Simulation summary

When a sheet of Cr3AlO4Cl4 (Amm2) (2 layers) is calculated with LDA (remark: doubtful), the ionization energy is 5.65 eV.
When the (110) surface of HfPdBi (I4mm) (9.6 Å film) is calculated with GGA-PBE, the mean distance to the nearest neighbour is 2.808 Å, the distance between the film's outermost nuclei is 7.564 Å and the shortest distance between two atoms is 2.606 Å.
We ran GGA-PBEsol on substitutional W on the Mo site in Mo3KTe3 (P6_3/m) (W doping level: 16.7%) and found that its lattice constant a is 9.579 Å, its lattice constant c is 4.564 Å, its mean distance from the doped site to its 10 nearest neighbours is 2.757 Å and its change in volume per atom is 0.204 %.
When the (001) face of pyrite-type PdSe2 (6.2 Å slab) is calculated with WC, the theoretical band gap is 0.00 eV. As measured, bulk PdSe2 (layered pentagonal, Pbca) has a band gap of 0.5 eV (optical transmission and reflection).